Task: estimate the DFT (PBE) result for TiVO4 in Cmmm (under uniaxial strain of +4.5% in the [001] direction, other dimensions fixed).
Answer: density of states within about 0.2 eV of the Fermi level 0.651 states/eV per atom, spin polarisation near the Fermi level 99.99 %, largest spin moment on one atom 1.000 μB, energy relative to the unstrained cell 26.39 meV/atom and uniaxial stress, positive in tension 16.14 GPa

Q: What does DFT (PBEsol) give for Cd4MgSe5 in I-4m2?
A: The lowest optical phonon at the zone centre (negative if imaginary) is 33.85 cm⁻¹.

Task: estimate the HSE06 hybrid DFT result for CdPbSTe in R3m.
Answer: calculated smallest direct gap 2.232 eV

Q: What does PET-OMat-S (machine-learned potential) give for FeTaO2Te2 in P2/m?
A: The shear modulus (Hill average) is 31.50 GPa, the Young's modulus (Hill average) is 85.70 GPa, the highest zone-centre vibration of the computed cell is 575.2 cm⁻¹, the Poisson's ratio (Hill average) is 0.360, the longitudinal speed of sound in a polycrystal is 4.322 km/s and the transverse speed of sound in a polycrystal is 2.019 km/s.

Q: What does MACE-MPA-0+D3(BJ) (machine-learned potential) give for CdSSe4 in Pmn21 (uniaxial strain ε = +1.6% along [100])?
A: The energy relative to the unstrained cell is 0.871 meV/atom and the uniaxial stress, positive in tension is 0.556 GPa.

Task: estimate the PET-OMAD-S (machine-learned potential) result for GeO2 in Pnma.
Answer: volume 12.2 Å³ per atom
In experiments on GeO2 (P42/mnm), the volume is 9.23 Å³/atom (diffraction).

Q: What does r2SCAN meta-GGA give for BaVCr2O7 in Pmmn?
A: The net magnetic moment is 0.27 μB per atom.

Task: estimate the r2SCAN+D3(BJ) result for InNbSe2Te2 in P-6m2.
Answer: lattice constant a 3.746 Å, lattice constant c 12.63 Å, density 6.718 g/cm³ and mean distance to the nearest neighbour 2.777 Å

Q: What does optB86b-vdW give for ScSb2S4I in P4/mmm?
A: The density of states within about 0.2 eV of the Fermi level is 0.214 states/eV per atom.

Q: What does PBE+D3(BJ) give for AgCu3O8 in Amm2?
A: The lattice constant a is 8.978 Å, the lattice constant b is 2.885 Å, the lattice constant c is 9.843 Å, the density is 5.555 g/cm³ and the mean distance to the nearest neighbour is 1.914 Å.

Task: estimate the HSE06@PBE result for YNbO4 in Cmmm.
Answer: calculated smallest direct gap 4.481 eV
Measurements on YNbO4 (C2/c) find an optical gap of 4.4 eV (at an unstated temperature, from Tauc plots of transmittance, on a single crystal).

Task: estimate the optB88-vdW result for WMo3S8 in P-6m2 (+1% biaxial strain in the (0001) plane, other dimensions held).
Answer: hole mass (harmonic mean over directions) 0.695 m_e

Q: What does revPBE+D3(BJ) give for Ba3Sn2Te7 in I4/mmm (at 2 GPa) (remark: doubtful)?
A: The density of states within about 0.4 eV of the Fermi level is 0.315 states/eV per atom.

Q: What does PET-MAD-S 1.6 (machine-learned potential) give for TiMoCN in P3m1?
A: The elastic constant C44 is 128.5 GPa.

Task: estimate the PET-OMat-S (machine-learned potential) result for ThIrPb in P-62m.
Answer: lowest optical phonon at the zone centre (negative if imaginary) 50.52 cm⁻¹

Task: estimate the DFT (PBEsol) result for Sn2GePb in P3m1 (-2% uniaxial strain along [0001]).
Answer: volume 32.5 Å³ per atom

Q: What does DFT (PBEsol) give for InGa2AlO6 in R3 (under uniaxial strain of +3% in the [0001] direction, other dimensions fixed) (remark: doubtful)?
A: The hole mass (harmonic mean over directions) is 1.552 m_e.

Q: What does DFT (PBEsol) give for TiO2 in Fd-3m (remark: doubtful)?
A: The hole mass (harmonic mean over directions) is 1.283 m_e.
When TiO2 (anatase, I41/amd) is measured, the hole mass is 0.8 m_e (298 K).

Q: What does rev-vdW-DF2 give for IF3 in Cmc21?
A: The hole mass (harmonic mean over directions) is 1.442 m_e.

Q: What does SevenNet-0 (machine-learned potential) give for Pt7NiGe2Si6 in Pm (uniaxial strain ε = +0.8% along [100])?
A: The energy relative to the unstrained cell is 0.227 meV/atom and the uniaxial stress, positive in tension is 0.610 GPa.

Q: What does GW (G₀W₀@PBE) give for rorisite (CaFCl) in P4/nmm (external pressure of 10 GPa)?
A: The calculated smallest direct gap is 8.601 eV.

Q: What does GLLB-SC give for hexagonal BN (uniaxial strain ε = -1.6% along [11-20])?
A: The calculated band gap is 6.38 eV.
Experiment gives unstrained BN (h-BN, P63/mmc) a band gap of 5.97 eV (approximate).

Q: What does rev-vdW-DF2 give for GeSi2O6 in C2 ((001) in-plane biaxial strain of +1.5%)?
A: The calculated band gap is 4.41 eV.

Q: What does MACE-MPA-0+D3(BJ) (machine-learned potential) give for BaSrZr2O6 in P4/mmm?
A: The volume is 14.9 Å³ per atom.

Q: What does r2SCAN meta-GGA give for VN in P-6m2 (fixed NbN cell) (remark: doubtful)?
A: The density of states within about 0.2 eV of the Fermi level is 0.154 states/eV per atom.

Task: estimate the r2SCAN meta-GGA result for Ba2SrTi3O9 in Cm ((001) in-plane biaxial strain of -1%).
Answer: longest distance from Sr to its first shell of neighbours 2.867 Å

Q: What does r2SCAN meta-GGA give for AgCuSe in Cmcm (strained +1.8% in shear between [001] and [100])?
A: The lowest optical phonon at the zone centre (negative if imaginary) is 19.21 cm⁻¹.

Task: estimate the WC result for ZrWMo2N4 in P-3m1 ((11-20) in-plane biaxial strain of -1.5%) (remark: doubtful: the k-mesh, or the interpolation on it, may be too coarse).
Answer: density of states within about 0.2 eV of the Fermi level 0.393 states/eV per atom

Task: estimate the r2SCAN meta-GGA result for GeCSi2O8 in C2.
Answer: formation energy -2.13 eV per atom

Q: What does rev-vdW-DF2 give for WMoTe4 in P-6m2 (at 4.5 GPa)?
A: The mean electron effective mass is 0.38 electron masses.

Q: What does DFT (PBEsol) give for CoPtSi2Ge2 in R-3m?
A: The density is 8.335 g/cm³, the mean distance to the nearest neighbour is 2.369 Å, the lattice constant a is 3.921 Å, the lattice constant c is 20.45 Å and the mean distance from the Pt site to its 8 nearest neighbours is 2.559 Å.

Task: estimate the r2SCAN meta-GGA result for Li2FeNiF6 in P-1.
Answer: largest spin moment on one atom 3.680 μB